Simulation summary

YPd₂B [P6₂22] | r2SCAN | volume per atom: 16.2 Å³ per atom
orthorhombic perovskite sodium antimonate | r2SCAN | volume per atom: 11.3 Å³ per atom [measured: volume 11.21 Å³/atom (diffraction)]
V2GeC [P63/mmc], (10-10) surface | r2SCAN | specific surface energy: 1.86 J/m²
Mn₂FeCoP₂ [Pmc2₁] | r2SCAN | highest magnetic moment on any atom: 3.46 Bohr magnetons | net magnetization: 0.00 T | modulus of the electron spin polarization P(EF): 0.00 % | ferromagnetic stabilization energy relative to the lowest competing magnetic order: -18 meV per magnetic atom
scheelite-type terbium chromate(V) | r²SCAN+U (remark: 4f levels left out) | calculated direct gap Eg^dir: 0.85 eV | calculated band gap including spin-orbit coupling: 0.46 eV
Sc₂GeO₂ [I4/mmm] | r2SCAN | calculated VBM–CBM gap: 0.00 eV
chalcopyrite copper gallium diselenide | r²SCAN+rVV10 | volume per atom: 21.5 Å³ per atom [measured: volume 21.76 Å³/atom (293 K, diffraction)]
scheelite-type calcium selenate | r²SCAN+rVV10 | G: 47 GPa | elastic modulus (E): 120 GPa
Fe₅GeB₂ [I4/mcm], (001) slab | r2SCAN | work function Φ: 4.82 eV
LiClO4 [Pnma] | derived from diffusion Monte Carlo on cohesion (with LDA's fixed nodes) and from the RPA on formation and cohesion (on r²SCAN's orbitals) | cohesive-energy deficit in the random-phase approximation (RPA): 0.22 eV/atom
LiSnF5 [C2/c] | HSE06 | calculated VBM–CBM gap: 7.26 eV
aluminum selenide [R3̄c] | HSE06 | calculated VBM–CBM gap: 2.12 eV [measured: Al2Se3 (defect wurtzite, P63mc): band gap 3.1 eV (300 K)]
ZrPd₁₅In₄ [P4/mmm], (112) slab | r2SCAN | specific surface energy: 1.55 J/m²
Nb₃Si₂ [P4/mbm] | r2SCAN | bulk modulus: 203 GPa
BiInO₂ [P6₃/mmc], (101̄0) slab | r²SCAN+rVV10 | specific surface energy: 0.90 J/m²
Fe4AlGe [C2/m], (20-1) surface | r2SCAN | specific surface energy: 1.83 J/m²
CaHoV₂O₆ [Pc], (111) slab | r2SCAN | specific surface energy: 1.36 J/m²
SrGdNiO₄ [I4mm] | r2SCAN (remark: the magnetic order is undecided) | highest magnetic moment on any atom: 6.87 Bohr magnetons | net magnetization: 0.00 T | modulus of the electron spin polarization P(EF): 0.00 % | ferromagnetic stabilization energy relative to the lowest competing magnetic order: -1 meV per magnetic atom
GeI3 [R-3], (01-12) surface | r²SCAN+rVV10 | specific surface energy: 0.12 J/m²
ScTi₄N₅ [Immm] | r2SCAN | net spin moment: 0.00 Bohr magnetons per atom
NaHgPO₄ [Cmcm] | r2SCAN | heat of formation: -1.89 eV/atom
Li₃Ca₂SbO₆ [C2/m] | AFQMC on cohesion (with the RPA's size correction) | atomisation energy per atom calculated with AFQMC: 4.738 eV/atom | correlation share of E_coh: 39 %
HfV₃O₉ [C2], double counting: following, bands: r2scan, kelvin: 600 | r²SCAN+DMFT at 600 K | DMFT fractional weight of one magnetic ion species in the states at the poorer gap edge: 18 %
HfN [P63/mmc] | r2SCAN | heat of formation: -1.77 eV/atom [measured: HfN (B1, Fm-3m): formation enthalpy -88.2 kcal/mol (298 K)]
CuFeO3 [R-3] | HSEsol | heat of formation: -1.06 eV/atom
ordered LiTe₀.₅S₁.₅ [P2₁/c] | HSE06 | calculated direct gap Eg^dir: 1.84 eV | calculated band gap including spin-orbit coupling: 1.78 eV [measured: band gap 1.95 eV (powder, diffuse reflectance)]
Ti₅Te₄ [I4/m] | r2SCAN | G: 28 GPa | elastic modulus (E): 69 GPa
Sr2ZnTeO6 [I4/m] | r2SCAN | heat of formation: -2.25 eV/atom
NbVP [Pnma] | r2SCAN | calculated VBM–CBM gap: 0.00 eV
Li₆Pd₂Si [R3̄m], (101̄1) slab | r2SCAN | specific surface energy: 0.90 J/m²
tin(IV) fluoride [I4/mmm] | r²SCAN+rVV10 | bulk modulus: 63 GPa
anti-K2NiF4-type Ba₄As₂O | r²SCAN+rVV10 | bulk modulus: 44 GPa